DFT results

Compound, Symmetry, Case, Functional, Remark, Result, measured
AgGa2AsSe2, I-4m2, -, HSE, -, calculated band-gap energy 0.92 eV, -
Ba3Fe2O6, I4/mmm, -, r2SCANh, -, calculated direct band gap 2.96 eV; mass density 6.04 g/cc; energy relative to competing phases -18 meV atom⁻¹, -
Nd10In3Te3, "P-62m, hexagonal", (10-12) slab, r²SCAN, -, surface energy per unit area 0.82 J/m^2, -
NiGeO2, "P21, monoclinic", -, r2SCAN+U, -, formation energy from the elements -1.15 eV/atom, -
FeRh3, "P63/mmc, hexagonal", -, r²SCAN, -, bulk modulus 243 GPa, -
Cs2Ca3I8, C2/m, -, "a learned potential, harmonic, on a structure that the potential relaxed and DFT didn't", -, "lowest zone-center optical phonon frequency (MLIP, imaginary shown as negative) 25 1/cm; MLIP highest zone-center phonon frequency without the non-analytical correction 208 1/cm; lowest phonon frequency at cell-doubling wavevectors from a machine-learning potential (negative if imaginary) 10 1/cm; MLIP minimum phonon frequency ω_min (negative if imaginary, otherwise 0) 0 1/cm; highest phonon frequency from a machine-learned interatomic potential 225 1/cm; average phonon frequency from a machine-learning interatomic potential 86 1/cm", -
NaAg4F5, "I4/m, tetragonal", -, "an optimally tuned hybrid (PBE-based, with a spin-orbit correction)", -, calculated lowest direct band gap minus fundamental band gap from the optimally tuned hybrid 0.05 eV, -
MnCo5Ga2, P4/mmm, transition: Curie, "r2SCAN linear response, Monte Carlo", -, Curie temperature from linear response 1105 K, -
yttrium pentaborate, "P21/c, monoclinic", -, r²SCAN, -, mass density 3.44 g/cc; energy relative to competing phases -4 meV atom⁻¹; cohesion energy 6.87 eV/atom, -
Cs2AgAlF6, "R-3m, rhombohedral", -, r²SCAN, -, magnetization M 0.00 μ_B/atom, -
ThMg2Si2, "P4/mmm, tetragonal", -, r²SCAN, -, volume per atom 20.7 Å³/atom, -
lead zirconate titanate 50/50, "P4mm, tetragonal", -, "an optimally tuned hybrid (PBE-based, with a spin-orbit correction)", -, calculated lowest direct band gap minus fundamental band gap from the optimally tuned hybrid 0.45 eV, -
Zn2TiON2, "P21, monoclinic", -, "r2SCAN, harmonic", -, "r2SCAN frequency of the lowest optical mode at Γ (negative values denote imaginary frequencies) 112 1/cm; largest vibrational wavenumber at the Brillouin-zone centre (r2SCAN, LO shift omitted) 767 1/cm; lowest phonon frequency at cell-doubling wave vectors from r2SCAN (negative values denote imaginary modes) 85 1/cm; wavenumber of the largest imaginary mode at the r²SCAN level (written as negative, 0 if absent) 0 1/cm; phonon cutoff frequency from r2SCAN 821 1/cm; mean phonon wavenumber at the r²SCAN level 365 1/cm", -
Ti6GaC3, "P21/m, monoclinic", -, r²SCAN, the magnetic order is undecided, maximum local moment m_max 0.09 Bohr magnetons; saturation magnetization 0.04 T; magnitude of the spin polarization at the Fermi level 8 %, -
HfTi2MnCo8, "R3m, rhombohedral", (0001) slab, r²SCAN, -, surface energy per unit area 2.63 J/m^2, -
GePN3, "P21, monoclinic", -, AFQMC on cohesion (against r2SCAN), -, cohesive energy correction ΔE_coh from AFQMC 0.07 eV/atom, -
As2Se2S, "C2/m, monoclinic", (100) slab, r2SCAN+rVV10, -, ionization potential 5.41 eV, -
Hf3SiO8, "P-43m, cubic", (310) slab, r²SCAN, -, surface energy per unit area 1.65 J/m^2, -
Th2PdSi3, "Fmmm, orthorhombic", -, r²SCAN, -, formation energy from the elements -0.92 eV/atom, -
ZrNb3N4, Pm-3m, -, r²SCAN, -, magnetization M 0.00 μ_B/atom, -
Ge3SiTe4, "Pm-3m, cubic", -, r2SCAN+rVV10, -, formation energy from the elements 0.05 eV/atom, -
zincblende cadmium(II) telluride, -, -, HSEsol, -, calculated direct band gap 1.51 eV; calculated energy gap including spin-orbit interaction 1.20 eV; mass density 5.87 g/cc; energy relative to competing phases -317 meV atom⁻¹, "band gap = 1.44 eV, band gap = 1.45 eV (298 K), density = 5.8569 g/cm³ (sphalerite, 298 K, X-ray density)"
Ru4Al3Ge, Pmmm, -, r²SCAN, -, calculated band-gap energy 0.00 eV, -
Sc2Cr2O7, "C2/m, monoclinic", -, r2SCAN+U, -, maximum local moment m_max 1.49 Bohr magnetons; saturation magnetization 0.00 T; min(E_non-FM) − EFM -53 meV per magnetic atom, -